Simulation summary

VWB₄ [Pmmm, orthorhombic], -2% uniaxial strain along [100] by PBEsol+DMFT => largest long-lived d-shell local moment in the paramagnetic state 0.280 μB, largest instantaneous d-shell moment m_inst 1.815 μB, mass enhancement factor 1.192
CsAsCl₆ [F4̄3m, cubic] by PBEsol (remark: without LO-TO splitting) => highest Γ-point phonon frequency 325 1/cm
Ag₈Co [I4/mmm, tetragonal] by PBEsol (remark: not the ground state) => mean atomic volume 16 Å^3/atom
Ag8CuSn3 [P3m1], at 1 GPa by HSE06+D3(BJ) => calculated VBM–CBM gap 0.0 eV
BaNbP2O8 [P-3m1], +1.12% shear strain between [0001] and [1-100] by rSCAN (remark: doubtful: a missing or small moment may come from starting with too little spin, or none) => D(E) averaged from about 0.4 eV below to about 0.4 eV above EF 0.384 states/eV per atom
FeCuAl [P4/nmm, tetragonal], spins up-down-up-down by PBEsol (remark: doubtful) => energy difference E − E(ferromagnetic start) 250.1 meV per Fe atom
Zr₃Ir₂RhGa₃ [P6̄2m, hexagonal] by PBEsol+DMFT => calculated VBM–CBM gap 0.0 eV
Ag8Ga [I4/mmm] by PBEsol+SOC => D(E) averaged from about 0.2 eV below to about 0.2 eV above EF 0.305 states/eV per atom
AuAg [Pm3̄m, cubic] by HSE03 => D(E) averaged from about 0.2 eV below to about 0.2 eV above EF 0.252 states/eV per atom, total-energy difference E − E_I41/amd 49.05 meV/atom
perovskite lanthanum titanium trioxide [Pnma, orthorhombic], +0.8% uniaxial strain along [001] by r²SCAN => D(E) averaged from about 0.4 eV below to about 0.4 eV above EF 0.485 states/eV per atom, total energy per atom referenced to zero strain 0.393 meV/atom, uniaxial stress (tension positive) 1.394 GPa
CuAlS2 [P-4m2] by r²SCAN => mean atomic volume 18 Å^3/atom [expt.: CuAlS2 (I-42d): volume = 18.38 Å³/atom (diffraction)]
HfAl₃C₂N₂ [C2/m, monoclinic] by PBEsol => mean atomic volume 10 Å^3/atom